C14 LuRu2 by r²SCAN -> total magnetic moment per atom 0.07 μB/atom
trigonal Ba2 Br1 Li1 O2 (#156) by r2SCAN+rVV10 -> enthalpy of formation -2.47 eV/atom
monoclinic LiBO2 by r²SCAN -> r2SCAN high-frequency relative permittivity 2.50
cubic Ga6 Li1 Tb1 (#225) by r²SCAN -> enthalpy of formation -0.31 eV/atom
rhombohedral C3 N3 P1 (#160) by r2SCAN+D4 -> total magnetic moment per atom 0.00 μB/atom
cubic Mn3 Ni8 Sb5 (#221), transition: Curie by PBE force theorem, Monte Carlo -> force-theorem Curie point 208 K
monoclinic Cu1 Li2 Mn3 O8 (#8) by r²SCAN (remark: the magnetic order is undecided) -> total magnetic moment per atom 0.57 μB/atom
alpha-KHF2 by GGA-PBE -> atomic volume 14.3 Å³/atom; vs lab value: volume = 13.68 Å³/atom (diffraction)
rhombohedral B12 Mg1 S6 (#166), without spin polarization by GGA-PBE -> density 2.43 g/cm³, cohesion energy 5.31 eV/atom
orthorhombic Ba2 La1 O6 Ta1 (#36) by r²SCAN -> elastic shear modulus 28 GPa, Young's modulus of elasticity 73 GPa
rhombohedral Ca1 Ni1 O3 (#148) by r2SCAN+U -> atomic volume 11.2 Å³/atom
orthorhombic B4 Eu1 O7 (#31) by HSE06 -> bandgap calculated with the HSE06 hybrid functional 4.83 eV
tetragonal Bi1 Li1 O2 (#107) by r²SCAN -> density 6.10 g/cm³, E_hull (compound itself excluded from the hull) 114 meV atom⁻¹, cohesion energy 3.85 eV/atom
monoclinic Bi1 Na1 O2 (#15) by GGA-PBE -> enthalpy of formation -1.35 eV/atom
tetragonal Be1 Mg3 Se4 (#121), compare: mixture by GGA-PBE -> PBE-optimized volume 24.22 Å³/atom, formation energy ΔEf at the Perdew–Burke–Ernzerhof level -1.109 eV/atom
rhombohedral Nb1 Se4 Ti1 (#160) by r2SCAN+rVV10 -> enthalpy of formation -1.15 eV/atom
rhombohedral Dy1 Se2 Tl1 (#166) by HSE06 (remark: 4f levels left out) -> computed minimum direct energy gap 2.54 eV
Mn2VO5 (C2/c) by PBE+U -> enthalpy of formation -2.20 eV/atom
rhombohedral Fe2 O4 Zn1 (#166) by r2SCAN+U, by a search for non-collinear orders -> M_tot (noncollinear) 0.00 μB per formula unit
cubic Be1 O6 Sr2 Te1 (#225) by HSE06 -> computed VBM–CBM gap 3.49 eV
monoclinic Cs3 Fe1 S5 (#15) by r2SCAN+rVV10 -> enthalpy of formation -1.01 eV/atom
cubic Cu1 Mn1 Ti2 (#225) by r²SCAN -> density 6.57 g/cm³, cohesion energy 4.19 eV/atom, N(EF) 0.88 per eV per atom
cubic O8 Sr6 Th1 (#225) by r²SCAN -> computed minimum direct energy gap 4.06 eV
orthorhombic Fe3 S4 Tl2 (#72) by r²SCAN -> maximum local magnetic moment 3.23 μ_B, magnetization 0.00 T, energy by which FM order is favored over the best competing order -133 meV per magnetic atom
rhombohedral Ba2BiTaO6 by HSE06 -> computed VBM–CBM gap 3.58 eV; vs lab value: Ba2BiTaO6 (R-3): band gap = 3.2 eV (film, 40 nm, optical absorption)
Ti2O3(SO4) (Pna21) by the Bethe-Salpeter equation (on r2SCAN's bands) -> Eb^BSE (lowest singlet exciton) 1.523 eV, splitting between the lowest singlet and the lowest bright exciton 6 meV, energy spacing from the lowest singlet exciton (S1) to the first nondark one 0.000 meV, total oscillator strength per unit volume of the lowest-energy bright exciton 1.94 per nm³, lowest bright exciton oscillator strength for optimally polarised light 5.8 per nm³, exciton singlet–triplet splitting 145.6 meV
hexagonal Rb2 Te2 (#189) by HSE06 -> computed VBM–CBM gap 1.18 eV
CsAg2F5 (I41md) by r2SCAN+rVV10 -> enthalpy of formation -1.70 eV/atom
monoclinic Cl6 Cu1 I2 Nb1 (#8) by r2SCAN+rVV10 -> atomic volume 28.0 Å³/atom
rhombohedral As1 Cl1 Eu2 Pt1 (#160) by r²SCAN -> maximum local magnetic moment 6.86 μ_B, magnetization 1.32 T, absolute value of the spin polarization at EF 74 %, energy by which FM order is favored over the best competing order 8 meV per magnetic atom
tetragonal Cu3 O4 P1 (#121), without spin polarization by r2SCAN+rVV10 -> density 5.39 g/cm³, cohesion energy 4.63 eV/atom, N(EF) 0.10 per eV per atom
triclinic Fe1 O1 (#2) by r2SCAN+U -> atomic volume 22.0 Å³/atom; vs lab value: Fe1 O1 (R-3m): volume = 10.04 Å³/atom (12 K, diffraction)